DFT results

Calculations on Heusler Co2MnSi [Fm-3m] (on the lattice of Co2MnGa) with DFT (PBEsol) yield a mean distance to the closest neighbouring atom of 2.439 Å and an average nearest-neighbor distance at the 8-coordinate Si site of 2.439 Å.

With DFT (PBE), we obtain for BaCaZr₂O₆ [Cmmm] an atomic volume of 14.6 Å3/atom.

Calculations on Li2CdSiS4 [I-4] (-3% uniaxial strain along [001]) with DFT (PBE) yield a unit-cell parameter a of 5.722 Å, a cell length c of 10.34 Å, a density of 2.774 g/cm^3, a mean distance to the closest neighbouring atom of 2.279 Å, a shortest S–neighbor distance in the first coordination shell of 2.147 Å and a distance from S to its farthest first-shell neighbor of 2.545 Å. When unstrained Li2CdSiS4 (orthorhombic, Pmn21) is measured, the density is 2.88 g/cm³ (X-ray density).

With DFT (PBEsol), we obtain for cubic TiPbO<sub>3</sub> [Pm-3m] an atomic volume of 12.1 Å3/atom. Experiment gives TiPbO3 (P4mm) a volume of 12.67 Å³/atom (158 K, diffraction).

With DFT (PBE), we obtain for tetragonal HgCd<sub>3</sub>O<sub>4</sub> [P4/mmm] (using the MnCd<sub>3</sub>O<sub>4</sub> cell parameters) a density of states within about 0.4 eV of the Fermi energy of 0.087 states/eV per atom.

Calculations on cubic ZnSe [F-43m] (using the ZnS cell parameters) with GW (G₀W₀@PBE) yield a calculated band gap of 3.17 eV. When unstrained ZnSe (phase not stated) is measured, the band gap is 2.7 eV (300 K, direct; zincblende and wurtzite not distinguished).

With DFT (PBEsol), we obtain for orthorhombic BiPb<sub>2</sub>ScO<sub>6</sub> [Amm2] (remark: doubtful: it includes the strain energy of another functional's geometry) a formation energy of -1.62 eV/atom.

Calculations on matlockite (PbFCl) [P4/nmm] (at a pressure of 4 GPa) with DFT (PBE) yield a direction-averaged hole mass m<sub>h</sub> (harmonic mean) of 0.867 m_0.

With DFT (PBEsol), we obtain for RuNiGeSi [P21] an atomic volume of 12.6 Å3/atom.

Calculations on CuAu-type InMg ((110) in-plane biaxial strain of +2%) with DFT (PBE) (remark: without LO-TO splitting) yield a maximum zone-center phonon frequency (no LO-TO splitting) of 178 1/cm.

Calculations on Fe4AsP [P21/m] (spins ferromagnetic) with DFT (PBE) yield a density of states within about 0.4 eV of the Fermi energy of 1.016 states/eV per atom, a spin polarization ratio near the Fermi energy of -50.05 % and a maximum site-projected spin moment of 2.373 μB.

With SevenNet-0 (machine-learned potential), we obtain for KLiS2 [P63/mmc] a single-crystal elastic constant C11 of 36.17 GPa, a single-crystal elastic constant C12 of 14.07 GPa, a single-crystal elastic constant C13 of 14.13 GPa, a single-crystal elastic constant C33 of 54.50 GPa and a single-crystal elastic constant C44 of -43.84 GPa.

Calculations on monoclinic MoSSe [Cm] ((100) in-plane biaxial strain of -2.4%) with GFN1-xTB (tight binding) yield a direction-averaged hole mass m<sub>h</sub> (harmonic mean) of 1.590 m_0.

Calculations on tetragonal PdAgNaH<sub>4</sub> [P4/nmm] with SevenNet-l3i5 (machine-learned potential) yield a formation energy of 0.02 eV/atom.

Calculations on monoclinic AlGa<sub>2</sub>InP<sub>4</sub> [Cm] ((010) in-plane biaxial strain of +1%) with DFT (PBE) yield an energy relative to the unstrained structure of 2.046 meV atom⁻¹ and a mean in-plane stress σ<sub>∥</sub> (positive = tensile) of 1.543 GPa.

With r2SCAN+D4, we obtain for trigonal ZnCdSrAs<sub>2</sub> [P3m1] ((0001) plane strained biaxially by +3%, remaining dimensions unchanged) (remark: without LO-TO splitting) a maximum zone-center phonon frequency (no LO-TO splitting) of 174 1/cm.